Simulation summary

ordered Sn0.3Si0.7 [#160]; MACE-MPA-0 (machine-learned potential); polycrystalline shear modulus in the Voigt-Reuss-Hill approximation: 31.53 GPa; aggregate Young's modulus Y (VRH): 82.98 GPa; C11: 118.3 GPa; C12: 53.67 GPa; C13: 49.52 GPa; C33: 134.9 GPa
EuSrSe2 [#123]; SevenNet-0 (machine-learned potential); polycrystalline shear modulus in the Voigt-Reuss-Hill approximation: 23.48 GPa; aggregate Young's modulus Y (VRH): 59.51 GPa; C11: 71.42 GPa; C12: 37.94 GPa; C13: 17.98 GPa; C33: 92.94 GPa
TaNbP2 [P-6m2]; PET-OMat-S (machine-learned potential); polycrystalline shear modulus in the Voigt-Reuss-Hill approximation: 37.73 GPa; aggregate Young's modulus Y (VRH): 105.0 GPa; C11: 198.2 GPa; C12: 141.9 GPa; C13: 148.2 GPa; C33: 186.5 GPa
Ni5AuZn6 [#47]; PET-OMat-S (machine-learned potential); polycrystalline shear modulus in the Voigt-Reuss-Hill approximation: 55.78 GPa; aggregate Young's modulus Y (VRH): 147.9 GPa
TiTaW [#74]; EAM (force field); polycrystalline shear modulus in the Voigt-Reuss-Hill approximation: 73.28 GPa; aggregate Young's modulus Y (VRH): 194.2 GPa
L21 TaRu2Al; PET-MAD-S 1.6 (machine-learned potential); polycrystalline shear modulus in the Voigt-Reuss-Hill approximation: 120.5 GPa; aggregate Young's modulus Y (VRH): 305.3 GPa; C11: 404.8 GPa; C12: 124.9 GPa; C44: 109.0 GPa; VRH Poisson's ratio: 0.267
InAs [#186], with the lattice vectors of InP; GGA-PBE; polycrystalline shear modulus in the Voigt-Reuss-Hill approximation: 23.03 GPa; aggregate Young's modulus Y (VRH): 63.00 GPa; C11: 112.9 GPa; C12: 69.25 GPa; C13: 54.45 GPa; C33: 133.7 GPa [observed: unstrained InAs (F-43m): shear modulus = 28 GPa, Young's modulus = 74 GPa]
Mg2Si [#225]; optB88-vdW; polycrystalline shear modulus in the Voigt-Reuss-Hill approximation: 47.95 GPa; aggregate Young's modulus Y (VRH): 112.8 GPa; C11: 121.6 GPa; C12: 26.14 GPa; C44: 48.11 GPa [observed: shear modulus = 47.6 GPa (Voigt average from measured stiffnesses), Young's modulus = 117 GPa, C11 = 121 GPa, C12 = 22 GPa, C44 = 46.4 GPa (300 K)]
SbTaO4 [#65]; MACE-MPA-0+D3(BJ) (machine-learned potential); polycrystalline shear modulus in the Voigt-Reuss-Hill approximation: 50.20 GPa; aggregate Young's modulus Y (VRH): 136.1 GPa; VRH Poisson's ratio: 0.356; speed of sound (longitudinal, polycrystalline): 5.534 km s⁻¹; isotropic aggregate V_S: 2.616 km s⁻¹; θ_D from elastic constants: 365.1 K
Ta2NbC3 [#190], with the lattice vectors of Ta2NbN3; PET-OMat-S (machine-learned potential); polycrystalline shear modulus in the Voigt-Reuss-Hill approximation: 133.4 GPa; aggregate Young's modulus Y (VRH): 351.6 GPa; C11: 445.7 GPa; C12: 257.9 GPa; C13: 205.1 GPa; C33: 686.8 GPa
CuAu-ordered Ga0.5Al0.5N; PET-OMAD-S (machine-learned potential); polycrystalline shear modulus in the Voigt-Reuss-Hill approximation: 106.4 GPa; aggregate Young's modulus Y (VRH): 268.5 GPa; C11: 360.5 GPa; C12: 58.75 GPa; C13: 145.6 GPa; C33: 269.2 GPa
InBP2 [P3m1]; PET-MAD-S 1.6 (machine-learned potential); polycrystalline shear modulus in the Voigt-Reuss-Hill approximation: 48.34 GPa; aggregate Young's modulus Y (VRH): 122.9 GPa; C11: 135.5 GPa; C12: 47.92 GPa; C13: 54.11 GPa; C33: 254.1 GPa
Cd6SSe3Te2 [#12]; PET-MAD-S 1.6 (machine-learned potential); polycrystalline shear modulus in the Voigt-Reuss-Hill approximation: 26.23 GPa; aggregate Young's modulus Y (VRH): 67.73 GPa; VRH Poisson's ratio: 0.291; speed of sound (longitudinal, polycrystalline): 3.617 km s⁻¹; isotropic aggregate V_S: 1.963 km s⁻¹; θ_D from elastic constants: 224.9 K
SnO [#129], with the lattice vectors of PbO; rev-vdW-DF2; polycrystalline shear modulus in the Voigt-Reuss-Hill approximation: 16.73 GPa; aggregate Young's modulus Y (VRH): 37.79 GPa; C11: 54.89 GPa; C12: 45.97 GPa; C13: 1.32 GPa
Ta2Mo [#164]; EAM (force field); polycrystalline shear modulus in the Voigt-Reuss-Hill approximation: 86.52 GPa; aggregate Young's modulus Y (VRH): 229.3 GPa; C11: 341.0 GPa; C12: 161.2 GPa; C13: 152.5 GPa; C33: 350.3 GPa
WS3 [P6/mmm]; PET-OMAD-S (machine-learned potential); polycrystalline shear modulus in the Voigt-Reuss-Hill approximation: 38.18 GPa; aggregate Young's modulus Y (VRH): 98.11 GPa; C11: 151.4 GPa; C12: 37.54 GPa; C13: 25.33 GPa; C33: 209.4 GPa
ZrSnSe4 [P-3m1]; PBE+D3(BJ); polycrystalline shear modulus in the Voigt-Reuss-Hill approximation: 22.08 GPa; aggregate Young's modulus Y (VRH): 54.75 GPa; C11: 109.8 GPa; C12: 26.21 GPa; C13: 12.00 GPa; C33: 39.07 GPa
InGaTe2 [R3m]; PBEsol+D3(BJ); polycrystalline shear modulus in the Voigt-Reuss-Hill approximation: 21.11 GPa; aggregate Young's modulus Y (VRH): 53.56 GPa; C11: 70.84 GPa; C12: 24.91 GPa; C13: 23.69 GPa; C33: 61.62 GPa
Cr4ZnSiC2 [#187]; SevenNet-l3i5 (machine-learned potential); polycrystalline shear modulus in the Voigt-Reuss-Hill approximation: 51.41 GPa; aggregate Young's modulus Y (VRH): 141.1 GPa; C11: 225.7 GPa; C12: 126.5 GPa; C13: 161.2 GPa; C33: 376.6 GPa
ordered TiNb0.5Ta0.5Si4 [#25]; PET-OMat-S (machine-learned potential); polycrystalline shear modulus in the Voigt-Reuss-Hill approximation: 81.45 GPa; aggregate Young's modulus Y (VRH): 205.4 GPa; VRH Poisson's ratio: 0.261; speed of sound (longitudinal, polycrystalline): 6.715 km s⁻¹; isotropic aggregate V_S: 3.820 km s⁻¹; θ_D from elastic constants: 515.7 K
InScSe3 [#194]; GGA-PBEsol; polycrystalline shear modulus in the Voigt-Reuss-Hill approximation: 14.01 GPa; aggregate Young's modulus Y (VRH): 39.07 GPa; C11: 82.90 GPa; C12: 74.50 GPa; C13: 29.78 GPa; C33: 117.7 GPa
TiFe3B4 [#6]; MACE-MPA-0 (machine-learned potential); polycrystalline shear modulus in the Voigt-Reuss-Hill approximation: 139.3 GPa; aggregate Young's modulus Y (VRH): 345.2 GPa; VRH Poisson's ratio: 0.239; speed of sound (longitudinal, polycrystalline): 7.991 km s⁻¹; isotropic aggregate V_S: 4.678 km s⁻¹; θ_D from elastic constants: 758.6 K
Lu2Fe3Si5 [#72]; PET-OMat-S (machine-learned potential); polycrystalline shear modulus in the Voigt-Reuss-Hill approximation: 101.1 GPa; aggregate Young's modulus Y (VRH): 250.0 GPa; VRH Poisson's ratio: 0.236; speed of sound (longitudinal, polycrystalline): 6.197 km s⁻¹; isotropic aggregate V_S: 3.643 km s⁻¹; θ_D from elastic constants: 494.8 K [observed: Lu2Fe3Si5 (tetragonal Lu2Fe3Si5 type, P4/mnc): Debye temperature = 408 K (ceramic, calorimetric, specific heat)]
Nb6CP5 [#10]; PET-OMat-S (machine-learned potential); polycrystalline shear modulus in the Voigt-Reuss-Hill approximation: 68.28 GPa; aggregate Young's modulus Y (VRH): 180.5 GPa
TiNb2MoC2 [#8]; MACE-MPA-0 (machine-learned potential); polycrystalline shear modulus in the Voigt-Reuss-Hill approximation: 62.14 GPa; aggregate Young's modulus Y (VRH): 170.2 GPa
Pb3CdTe4 [#139]; GFN1-xTB (tight binding); polycrystalline shear modulus in the Voigt-Reuss-Hill approximation: 37.18 GPa; aggregate Young's modulus Y (VRH): 96.84 GPa; highest Γ-point phonon frequency of the simulation cell: 152.8 1/cm; ΔE relative to the P4/mmm configuration: -9.600 meV atom⁻¹; VRH Poisson's ratio: 0.302
InGa2P3 [P3m1]; PET-OMAD-S (machine-learned potential); polycrystalline shear modulus in the Voigt-Reuss-Hill approximation: 36.60 GPa; aggregate Young's modulus Y (VRH): 93.87 GPa; C11: 125.8 GPa; C12: 46.40 GPa; C13: 39.70 GPa; C33: 143.8 GPa
cubic perovskite CsCaF3 [Pm-3m]; PBE+U; polycrystalline shear modulus in the Voigt-Reuss-Hill approximation: 26.81 GPa; aggregate Young's modulus Y (VRH): 67.66 GPa; C11: 92.91 GPa; C12: 24.57 GPa; C44: 22.78 GPa [observed: shear modulus = 30.6 GPa (Voigt average of measured elastic constants), C11 = 102 GPa, C12 = 25.3 GPa, C44 = 25.5 GPa]
SiGe9 [R3m]; SevenNet-0 (machine-learned potential); polycrystalline shear modulus in the Voigt-Reuss-Hill approximation: 15.89 GPa; aggregate Young's modulus Y (VRH): 43.05 GPa; C11: 71.32 GPa; C12: 38.95 GPa; C13: 38.44 GPa; C33: 68.96 GPa
wurtzite HgTe [P63mc]; PET-OMAD-S (machine-learned potential); polycrystalline shear modulus in the Voigt-Reuss-Hill approximation: 10.02 GPa; aggregate Young's modulus Y (VRH): 27.62 GPa; C11: 51.77 GPa; C12: 35.84 GPa; C13: 25.36 GPa; C33: 63.82 GPa [observed: HgTe (F-43m): shear modulus = 14.6 GPa (290 K, Hill average from single-crystal stiffnesses), Young's modulus = 39.4 GPa (290 K, Hill average from single-crystal stiffnesses)]
Ni3Zn3In2 [Pmm2]; MACE-MPA-0 (machine-learned potential); polycrystalline shear modulus in the Voigt-Reuss-Hill approximation: 31.39 GPa; aggregate Young's modulus Y (VRH): 85.05 GPa
cubic PbTiO3; GGA-PBE; polycrystalline shear modulus in the Voigt-Reuss-Hill approximation: 91.02 GPa; aggregate Young's modulus Y (VRH): 232.2 GPa; C11: 282.5 GPa; C12: 117.4 GPa; C44: 97.15 GPa [observed: C11 = 234 GPa (cubic paraelectric, 783 K), C44 = 62 GPa (cubic paraelectric, 783 K); PbTiO3 (P4mm): Young's modulus = 81 GPa (298 K)]